rhombohedral ordered AlP<sub>0.6</sub>Sb<sub>0.4</sub> in R3m, no. 160 by DFT (PBEsol) => V/N 24 Å^3/atom
rhombohedral C<sub>3</sub>GeSi<sub>4</sub> in R3m, no. 160 by r2SCAN+rVV10 => heat of formation 0.0 eV/atom
tetragonal Al<sub>2</sub>CoCu in P4/mmm, no. 123, at 4 GPa by DFT (PBE) (remark: without LO-TO splitting) => highest Γ-point phonon frequency 374 cm^-1
rhombohedral Co<sub>2</sub>Mn<sub>3</sub>O<sub>5</sub> in R-3m, no. 166 by DFT (PBE) => net magnetization 1.8 μ_B/atom
HfSnS4 in P-3m1 by DFT (LDA) => V/N 21 Å^3/atom
tetragonal ordered PbZr<sub>0.5</sub>Ti<sub>0.5</sub>O<sub>3</sub> in I4mm, no. 107, -1.5% biaxial strain in the (001) plane by DFT (PBEsol) => V/N 13 Å^3/atom
γ′-AlCu<sub>3</sub>, -0.5% biaxial strain in the (010) plane by DFT (PBE) => longest Al bond length in the first coordination shell 2.617 Å, strain along the (010) plane normal 0.532 %
La3Ge2N3O4 in Immm by DFT (PBE) => calculated density 7.115 g/cm³, mean nearest-neighbour distance 2.144 Å, lattice parameter along the a axis 3.795 Å, b lattice parameter 3.881 Å, unit cell dimension c 21.17 Å, mean distance between the germanium site and the 5 closest atoms 1.925 Å
FeB-type hafnium monosilicide by DFT (LDA) => lattice parameter along the a axis 6.785 Å, b lattice parameter 3.734 Å, unit cell dimension c 5.173 Å, calculated density 10.47 g/cm³, mean nearest-neighbour distance 2.553 Å, shortest bond length from Si to its first coordination sphere 2.438 Å; vs lab value: a = 6.889, b = 3.772, c = 5.223 Å (diffraction, on the paper's own axes), density 10.27 g/cm³ (FeB type)
SrCaSn2O6 in P4/mmm by DFT (PBE) => electron effective mass m* 0.20 m₀
orthorhombic CrSBr (chromium thiobromide) in Pmmn, no. 59 by DFT (LDA) => net magnetization 1.0 μ_B/atom; vs lab value: saturation moment per atom 0.9167 μB (orthorhombic layered van der Waals, single crystal, in a saturating field, magnetization)
orthorhombic NiSi (nickel monosilicide) in Pmmn, no. 59, at 4 GPa by DFT (PBEsol) => near-Fermi-level density of states (DOS, window half-width ≈ 0.2 eV) 0.268 states/eV per atom, mean carrier speed at the Fermi energy 5.955 10⁵ m/s